Computed values

- NaNCO (R3m, No. 160), -1% biaxial strain parallel to (0001): HSE06@PBE theoretical electronic band gap 5.96 eV
- rock-salt PbTe (Fm-3m), +1.5% biaxial strain in the (001) plane: GGA-PBEsol theoretical electronic band gap 0.70 eV; vs experimental value: unstrained PbTe (Fm-3m): band gap = 0.31 eV (direct)
- antifluorite Na2Se: GLLB-SC theoretical electronic band gap 4.82 eV
- zinc-blende BeS (F-43m, No. 216): GW (G0W0@LDA) theoretical electronic band gap 4.57 eV; vs experimental value: band gap = 5.5 eV
- 2H-SnS2 (P-3m1), +2% biaxial strain in the (0001) plane, other dimensions held: PBE+D3 theoretical electronic band gap 0.93 eV; vs experimental value: SnS2 (P-3m1): band gap = 2.21 eV (single crystal, grown by chemical vapor transport)
- RbYS2 (R-3m, No. 166), keeping the KYS2 lattice: HSE06@PBE theoretical electronic band gap 3.27 eV; vs experimental value: RbYS2 (R-3m): band gap = 4.04 eV (doped, band edge in photoluminescence excitation)
- WVN2 (P-6m2, No. 187): DFT-LDA theoretical electronic band gap 0.00 eV
- zinc-blende Si0.5Ge0.5 (F-43m, No. 216): DFT-LDA theoretical electronic band gap 0.47 eV; vs experimental value: Si0.5Ge0.5 (alloy, amorphous): optical gap = 1.43 eV (film, hydrogenated a-Si,Ge:H, about 50 at.% Ge, magnetron sputtered, Tauc plot)
- rock-salt BaS, -0.75% biaxial strain parallel to (111): GGA-PBE theoretical electronic band gap 2.21 eV; vs experimental value: unstrained BaS (Fm-3m): band gap = 4.0 eV
- ordered Zn0.25Cd0.75Se (P-43m, No. 215): MS2 theoretical electronic band gap 1.07 eV
- CdGeN2 (R-3m, No. 166): PBE+D3(BJ) (remark: doubtful: the gap is so narrow that the bands may be crossed or inverted) theoretical electronic band gap 0.12 eV
- w-BN (P63mc): GW (G0W0@PBE) theoretical electronic band gap 6.75 eV; vs experimental value: BN (hexagonal, P63/mmc): band gap = 6.4 eV (approximate)
- YAlNAs (P3m1, No. 156): HSE theoretical electronic band gap 2.43 eV
- rhombohedral LaAlO3, -0.5% biaxial strain parallel to (0001): PBE0@PBE theoretical electronic band gap 6.57 eV; vs experimental value: unstrained LaAlO3 (perovskite, R-3c): band gap = 5.6 eV
- rock-salt LiBr: r²SCAN theoretical electronic band gap 5.84 eV; vs experimental value: band gap = 7.95 eV (NaCl structure)
- KTaO3 (Pm-3m), at 20 GPa: GW (G0W0@PBE) theoretical electronic band gap 3.57 eV; vs experimental value: KTaO3 (Pm-3m) at ambient pressure: band gap = 3.4 eV
- 2H-ZnS: revPBE+D3(BJ) theoretical electronic band gap 2.62 eV; vs experimental value: band gap = 3.91 eV (2H, 2 K, gap at Gamma)
- cadmoselite (CdSe), under an applied pressure of 3 GPa: HSE theoretical electronic band gap 1.44 eV; vs experimental value: CdSe (P63mc) at ambient pressure: band gap = 1.7 eV (bulk)
- α-B (R-3m, No. 166): GW (G0W0@PBE) theoretical electronic band gap 1.89 eV; vs experimental value: B (phase not stated): band gap = 1.53 eV (298 K)
- SrWSe4 (I41/a): r²SCAN+rVV10 theoretical electronic band gap 0.78 eV
- Zr2HfCN2 (I4/mmm, No. 139): vdW-DF-cx theoretical electronic band gap 0.00 eV
- AlBN2 (P-4m2, No. 115), +1.5% biaxial strain parallel to (001): HSE06@PBE theoretical electronic band gap 4.32 eV
- zinc-blende InP (F-43m): GW (G0W0@PBE) theoretical electronic band gap 1.17 eV; vs experimental value: band gap = 1.34 eV (cubic, 293 K)
- RuAl6 (R-3, No. 148): LDA+SOC theoretical electronic band gap 0.00 eV
- half-Heusler TiPtGe (F-43m): HSE theoretical electronic band gap 1.69 eV
- CuAu-ordered In0.5Ga0.5P: DFT-LDA theoretical electronic band gap 0.74 eV; vs experimental value: In0.5Ga0.5P (phase not stated): band gap = 1.83 eV (p-type)
- rock-salt MgSe (Fm-3m), +1.5% uniaxial strain along [110]: GW (G0W0@PBEsol) theoretical electronic band gap 2.71 eV; vs experimental value: unstrained MgSe (zinc blende, F-43m): band gap = 4.05 eV (300 K)
- KI (Fm-3m, No. 225): GW (G0W0@PBE) theoretical electronic band gap 6.05 eV; vs experimental value: band gap = 6.3 eV (rocksalt, 80 K, direct, Γ15(3/2)-Γ1 interband threshold, optical absorption)
- cuprite (Cu2O), under uniaxial strain of +0.5% in the [001] direction: GGA-PBE theoretical electronic band gap 0.57 eV; vs experimental value: unstrained Cu2O (cuprite, Pn-3m): band gap = 2.1 eV
- TaWVRu (F-43m): GGA-PBEsol theoretical electronic band gap 0.00 eV
- WIr2Ag (P4/mmm, No. 123): DFT-LDA theoretical electronic band gap 0.00 eV
- cubic SrF2, -1.6% biaxial strain parallel to (001): DFT-LDA theoretical electronic band gap 6.91 eV